Task: estimate the GGA-PBE result for Tb3GeCoSe7 (P63) (remark: 4f levels left out).
Answer: calculated lowest unoccupied minus highest occupied band energy on the Brillouin-zone sampling grid (can exceed the band gap, 0 if smaller than 0.1 eV) 0.20 eV

Task: estimate the r²SCAN result for ordered Sc0.5Ga0.5N (P4/mmm) ((001) biaxial strain, ε = +4.5%).
Answer: atomic volume 11.2 Å^3/atom

Q: What does GGA-PBEsol give for KSrCO3F (P-6m2) (+1.5% uniaxial strain along [0001])?
A: The calculated Eg^dir is 4.116 eV.
Experimentally, unstrained KSrCO3F (P-6m2) has an optical gap of 6.36 eV (single crystal, UV transmission cut-off wavelength).

Q: What does GGA-PBEsol give for post-perovskite calcium iridate (16 GPa)?
A: The spin polarization near the Fermi level is -6.67 %.

Q: What does GGA-PBE give for Fe1 Ni1 (P4/mmm) (+4.5% shear, axes [001] and [110])?
A: The mean nearest-neighbor separation is 2.465 Å, the minimum first-shell distance around Ni is 2.462 Å and the maximum distance from Ni to its first-shell neighbors is 2.570 Å.

Q: What does r²SCAN give for Mg1 Sb2 Sn1 (R3m)?
A: The volumetric mass density is 4.611 g/cc, the mean nearest-neighbor separation is 2.793 Å, the lattice parameter a is 4.637 Å, the c lattice constant is 22.43 Å and the mean bond length between the Sb site and its 4 nearest neighbours is 2.840 Å.

Q: What does TPSS give for Au1 Pb4 Pd1 (I422)?
A: The electronic DOS in a window of about ±0.2 eV centered on the Fermi energy is 0.443 states/eV per atom.

Q: What does GGA-PBE give for ordered Nb0.5Ta0.5TiSi2 (Pmm2)?
A: The electronic DOS in a window of about ±0.2 eV centered on the Fermi energy is 0.550 states/eV per atom.

Task: estimate the GGA-PBEsol result for Ge1 Mn1 Pd2 (Fm-3m) (constrained to the MnCo2Ge lattice).
Answer: mean nearest-neighbor separation 2.448 Å and mean bond length between the Pd site and its 8 nearest neighbours 2.448 Å

Q: What does HSE give for tantalum(IV) oxide (P42/mnm) (constrained to the HfO2 lattice)?
A: The calculated band gap Eg is 0.00 eV.
Measurements on TaO2 (P42/mnm) find a band gap of 0.3 eV (film, spectroscopic ellipsometry).

Q: What does GGA-PBE give for ordered Hf0.5Zr0.5SiO4 (Amm2) (1.5 GPa)?
A: The average electron effective mass is 0.38 m_0.

Task: estimate the PBE+D3 result for Cd1 Mg1 O3 Zn1 (Cm) (+3% shear, axes [010] and [001]).
Answer: E_strain 1.827 meV per atom and shear stress 1.447 GPa